DFT results

r2SCAN meta-GGA run on In2GaAlS6 (P-6m2) (remark: doubtful: it includes the strain energy of another functional's geometry) finished: formation energy = -0.80 eV per atom
DFT (PBEsol) run on Al2TaNbO8 (Cm) finished: formation energy = -2.96 eV per atom
rev-vdW-DF2 run on PbSiAs2 (R3m) finished: formation energy = 0.13 eV per atom
PET-OMAD-S (machine-learned potential) run on LaAgPbSb (P4/nmm) finished: formation energy = -0.52 eV per atom
DFT-LDA run on CoNi3Ge4 (R3) (remark: doubtful: it includes the strain energy of another functional's geometry) finished: formation energy = -0.15 eV per atom
DFT (PBE) run on MnFeNi6 (P4/mmm) (remark: doubtful: it includes the strain energy of another functional's geometry) finished: formation energy = -0.10 eV per atom
DFT (PBE) run on InCuO (Cmme) finished: formation energy = -0.48 eV per atom
DFT (PBEsol) run on Sr3P4 (Fdd2) finished: formation energy = -1.00 eV per atom
PET-OMat-S (machine-learned potential) run on CuSbSe2 (copper antimony diselenide) (P3m1) finished: formation energy = -0.02 eV per atom [experiment: CuSbSe2 (Pnma): formation enthalpy = -98.49 kJ/mol (powder, 298 K, EMF)]
MACE-MPA-0+D3(BJ) (machine-learned potential) run on InScO3 (P3m1) finished: formation energy = -2.57 eV per atom
DFT (PBE) run on HfVSi2 (Cmmm) finished: formation energy = -0.31 eV per atom
SCAN run on Pb2Hg2SeTe3 (Pm) (remark: doubtful: it includes the strain energy of another functional's geometry) finished: formation energy = -0.25 eV per atom
revPBE run on HfZrNbN3 (P-3m1) (remark: doubtful: it includes the strain energy of another functional's geometry) finished: formation energy = -1.31 eV per atom
PET-OMat-S (machine-learned potential) run on Sn3SiC2 (P3m1) (remark: doubtful: it includes the strain energy of another functional's geometry) finished: formation energy = 0.49 eV per atom
DFT (PBEsol) run on Co2PtIrSi4 (Pm) finished: formation energy = -0.70 eV per atom
vdW-DF-C09 run on Sr2WReO6 (Fm-3m) (remark: doubtful: it includes the strain energy of another functional's geometry) finished: formation energy = -2.53 eV per atom
DFT (PBEsol) run on Rb3TaO8 (I-42m) finished: formation energy = -1.49 eV per atom
DFT (PBEsol) run on Rb2AgAsO4 (P21/m) finished: formation energy = -1.37 eV per atom
DFT (PBEsol) run on AgInSn2 (P-3m1) finished: formation energy = 0.03 eV per atom
DFT-LDA run on Zr3O (P6322) (remark: doubtful: it includes the strain energy of another functional's geometry) finished: formation energy = -1.61 eV per atom
DFT-LDA run on KSrZrNbO6 (F-43m) finished: formation energy = -3.26 eV per atom
DFT (PBE) run on MgHg2Zn2S5 (Imm2) finished: formation energy = -0.64 eV per atom
DFT (PBE) run on AuHF2 (P4/mmm) finished: formation energy = -0.54 eV per atom
SevenNet-0 (machine-learned potential) run on AgDyO2 (I41/amd) finished: formation energy = -2.21 eV per atom